DFT results

| Formula | Space group | Case | lab value | Theory | Remark | Result |
|---|---|---|---|---|---|---|
| beta-PbO | Pbcm | +1.2% biaxial strain in the (100) plane | unstrained PbO (massicot (β), Pbcm): band gap = 2.8 eV (approximate value) | DFT-HSE06 | - | calculated band gap 3.0 eV |
| Pt6CrV | P4/mmm | -0.75% biaxial strain parallel to (001) | - | DFT-HSE06 | - | mean in-plane stress σ∥ (positive = tensile) -2.052 GPa |
| alpha-CF4 | C2/c | under 2 GPa pressure | - | r²SCAN+D3(BJ) | - | calculated band gap 10.9 eV |
| TbMg4La3 | P4/mmm | - | - | HSEsol | - | N(E) within ~0.2 eV of EF 0.981 states/eV per atom; spin polarization near the Fermi level -24.96 %; maximum local spin moment 6.074 μ_B |
| HMnOCl | Cmc21 | - | - | GW (G0W0@r²SCAN) | - | calculated band gap 4.9 eV |
| Pt7Rh2 | Fmmm | in the unit cell of Co2Pt7 | - | DFT-r2SCAN | - | calculated band gap 0.0 eV |
| Mn2SeTe | Pmmn | - | - | DFT-r2SCAN | not the ground state | N(E) within ~0.2 eV of EF 0.141 states/eV per atom; spin polarization near the Fermi level 41.18 %; maximum local spin moment 4.508 μ_B |
| chalcopyrite GaCuS2 | - | - | hole mass = 0.69 m_e (chalcopyrite) | PBEsol+D3 | - | directionally averaged hole effective mass (harmonic mean) 0.360 mₑ |
| ordered In0.875Ga0.125Se0.5S0.5 | P3m1 | +3% biaxial strain parallel to (0001) | - | HSE06+D3(BJ) | - | calculated band gap 0.9 eV |
| C4H6P10 | P21/c | - | - | r²SCAN+D3(BJ) | - | density 1.986 g/cc; mean nearest-neighbour distance 1.582 Å; cell length a 4.201 Å; unit cell dimension b 14.54 Å; lattice constant c 9.963 Å; conventional unit cell angle β 91.86 deg |
| Ni5PdPtMn | P4/mmm | - | - | DFT-PBEsol | - | net magnetic moment μ 0.7 μB/atom |
| SrBi2S4 | R3m | R3m order with 10% unlike pairs | - | PET-OMat-S (machine-learned potential) | doubtful: it includes the strain energy of another functional's geometry | energy difference ΔE with respect to the R-3m arrangement having 40% dissimilar-atom pairs 119.0 meV atom⁻¹ |
| Nb3Te2 | I4/mmm | +0.75% uniaxial strain parallel to [110] | - | r²SCAN+D3(BJ) | - | N(E) within ~0.2 eV of EF 0.467 states/eV per atom; strain energy Es 0.751 meV atom⁻¹; uniaxial stress (tension positive) 1.537 GPa |
| Fe2Pd3Au | P4/mmm | spins alternating (110) planes | - | DFT-r2SCAN | - | net magnetic moment μ 0.0 μB/atom |
| K4CuP2 | R-3m | - | - | PET-OMat-S (machine-learned potential) | - | min. optical phonon freq. at Γ (imag. as negative) 57.92 1/cm |
| CdPb3Te4 | R-3m | -1.2% biaxial strain parallel to (0001) | - | HSE12+SOC | - | calculated band gap 0.4 eV |
| high-temperature BaSiO3 | - | -2.4% biaxial strain parallel to (100) | - | DFT-r2SCAN | - | volume 16 A^3/atom |
| OsRb4O4 | C2/m | - | - | PBEsol+SOC | - | maximum local spin moment 1.181 μ_B; magnitude of the largest atomic orbital magnetic moment 0.113 μ_B |
| Al4Mo3 | I4/mmm | - | - | DFT (LDA) | - | N(E) within ~0.2 eV of EF 0.694 states/eV per atom |
| Mg3Pt2Al4 | C2/m | - | - | TPSS | - | calculated band gap 0.0 eV |
| H4MnBi3NS6 | R3 | - | - | PET-OMat-S (machine-learned potential) | without LO-TO splitting | highest phonon wavenumber at q = 0 (without LO–TO splitting) 3228 1/cm |
| YbVO4 | I41/amd | - | - | DFT-r2SCAN | 4f levels left out | G_Hill 59.02 GPa; aggregate Young's modulus Y (VRH) 157.2 GPa; C11 283.5 GPa; C12 61.16 GPa; C13 97.83 GPa |
| Co3Rb2CsF9 | C2 | - | - | PBE+U | - | net magnetic moment μ 0.6 μB/atom |
| Cu2MnMgN | P4/mmm | - | - | DFT-HSE06 | - | net magnetic moment μ 0.0 μB/atom |
| β-cristobalite-type GeO2 | I-42d | - | GeO2 (rutile, P42/mnm): band gap = 4.68 eV | GW (G0W0@PBEsol) | - | calculated band gap 6.4 eV |
| VSn2S4Se2 | P-3m1 | - | - | rev-vdW-DF2 | - | formation enthalpy -0.5 eV per atom |
| CuLi3I4 | Amm2 | - | - | r²SCAN+SOC | doubtful: it includes the strain energy of another functional's geometry | formation enthalpy -1.2 eV per atom |
| SnHfS2Se2 | P-3m1 | - | - | rev-vdW-DF2 | - | density 6.027 g/cc; mean nearest-neighbour distance 2.636 Å; cell length a 3.712 Å; lattice constant c 11.99 Å; average nearest-neighbor distance at the 6-coordinate Hf site 2.669 Å |
| Na3ClBr2 | P-3m1 | - | - | DFT-PBEsol | - | incompressibility 23 GPa |
| rock-salt USb | - | - | volume = 29.45 Å³/atom (diffraction) | DFT-r2SCAN | - | volume 32 A^3/atom |
| MgReS4 | Cmmm | - | - | TPSS | doubtful: it includes the strain energy of another functional's geometry | formation enthalpy -0.3 eV per atom |
| AgLuO2 | P6_3/mmc | sheared by +1.12% between the [0001] and [1-100] axes | - | DFT-r2SCAN | - | calculated direct gap Eg,dir 2.739 eV |